Calculated properties

Q: What does HSE06 give for Nb3Ru4Al (space group I4/mmm) (remark: without LO-TO splitting)?
A: The ω$_{max}$(Γ) is 339 cm^-1.

Task: estimate the PBEsol result for TlRbBi$_{2}$S$_{4}$ (space group C2, No. 5) (keeping the CsRbBi$_{2}$S$_{4}$ lattice) (remark: without LO-TO splitting).
Answer: ω$_{max}$(Γ) 293 cm^-1

Q: What does PBEsol give for CsCl-type RhMn (remark: without LO-TO splitting)?
A: The ω$_{max}$(Γ) is 232 cm^-1.

Q: What does BEEF-vdW give for CrAs2 (space group P-6m2) (remark: without LO-TO splitting)?
A: The ω$_{max}$(Γ) is 324 cm^-1.

Task: estimate the PBEsol result for CdZn$_{2}$S$_{2}$Se (space group C222, No. 21) (+1% (001) biaxial strain) (remark: without LO-TO splitting).
Answer: ω$_{max}$(Γ) 306 cm^-1

Task: estimate the PBEsol result for LaSnSbO6 (space group P312) (remark: without LO-TO splitting).
Answer: ω$_{max}$(Γ) 647 cm^-1

Task: estimate the PBEsol result for cadmium selenide (space group Fm-3m, No. 225) (+1% (001) biaxial strain) (remark: without LO-TO splitting).
Answer: ω$_{max}$(Γ) 112 cm^-1
Experimentally, unstrained CdSe (phase not stated) has a zone-centre TO phonon of 20.9 meV (mode labelled Gamma15).

Q: What does PBEsol give for AlBP$_{2}$ (space group P-4m2, No. 115) (remark: without LO-TO splitting)?
A: The ω$_{max}$(Γ) is 667 cm^-1.

Task: estimate the r2SCAN result for Gd$_{3}$C (space group Immm, No. 71) (remark: without LO-TO splitting).
Answer: ω$_{max}$(Γ) 346 cm^-1

Task: estimate the PET-MAD-S 1.6 (machine-learned potential) result for InBAl$_{3}$N$_{5}$ (space group R3m, No. 160) (remark: without LO-TO splitting).
Answer: ω$_{max}$(Γ) 1134 cm^-1

Q: What does PBEsol give for TiMo3B4 (space group Pmm2) (remark: without LO-TO splitting)?
A: The ω$_{max}$(Γ) is 700 cm^-1.

Task: estimate the rVV10 result for Se$_{5}$S$_{3}$ (space group P1, No. 1) (at p = 8 GPa) (remark: without LO-TO splitting).
Answer: ω$_{max}$(Γ) 381 cm^-1

Task: estimate the r2SCAN result for Ca$_{3}$SeC$_{3}$ (space group P-6m2, No. 187) (uniaxial [0001] strain of -1.5%) (remark: without LO-TO splitting).
Answer: ω$_{max}$(Γ) 1742 cm^-1

Q: What does PET-OMat-S (machine-learned potential) give for HfW$_{2}$Si$_{2}$C$_{5}$ (space group R3m, No. 160) (remark: without LO-TO splitting)?
A: The ω$_{max}$(Γ) is 809 cm^-1.

Q: What does SevenNet-0 (machine-learned potential) give for Ag$_{3}$NiCu$_{2}$Sn$_{2}$ (space group Amm2, No. 38) (remark: without LO-TO splitting)?
A: The ω$_{max}$(Γ) is 188 cm^-1.

Task: estimate the r2SCAN result for Al6P5As (space group P-4m2) (-0.8% uniaxial strain along [001]) (remark: without LO-TO splitting).
Answer: ω$_{max}$(Γ) 484 cm^-1

Q: What does PBEsol give for TiLi$_{2}$ (space group P6/mmm, No. 191) (remark: without LO-TO splitting)?
A: The ω$_{max}$(Γ) is 391 cm^-1.

Task: estimate the r2SCAN result for tantalum phosphide (space group I4$_{1}$md, No. 109) (under uniaxial strain of -3.6% in the [001] direction, other dimensions fixed) (remark: without LO-TO splitting).
Answer: ω$_{max}$(Γ) 431 cm^-1
In the lab, unstrained TaP (non-centrosymmetric body-centred tetragonal (NbAs type), I41md) shows a highest zone-centre phonon of 410.9 cm⁻¹ (single crystal, 300 K, polarized micro-Raman).

Task: estimate the r2SCAN result for MgZn$_{2}$Te$_{3}$ (space group P3m1, No. 156) (remark: without LO-TO splitting).
Answer: ω$_{max}$(Γ) 277 cm^-1

Q: What does PBEsol give for AgCu2Br4 (space group I-4) (on the lattice of AgCu2I4) (remark: without LO-TO splitting)?
A: The ω$_{max}$(Γ) is 173 cm^-1.

Q: What does PBEsol give for Ba$_{3}$CoO$_{6}$ (space group C2/m, No. 12) (remark: without LO-TO splitting)?
A: The ω$_{max}$(Γ) is 641 cm^-1.

Task: estimate the PBEsol result for γ-yttrium pyrosilicate (remark: without LO-TO splitting).
Answer: ω$_{max}$(Γ) 1102 cm^-1

Task: estimate the r2SCAN result for Ca$_{2}$SrCl$_{6}$ (space group P-62m, No. 189) (remark: without LO-TO splitting).
Answer: ω$_{max}$(Γ) 249 cm^-1

Task: estimate the LDA result for Cs2Na2HgSb2 (space group R-3m) (remark: without LO-TO splitting).
Answer: ω$_{max}$(Γ) 225 cm^-1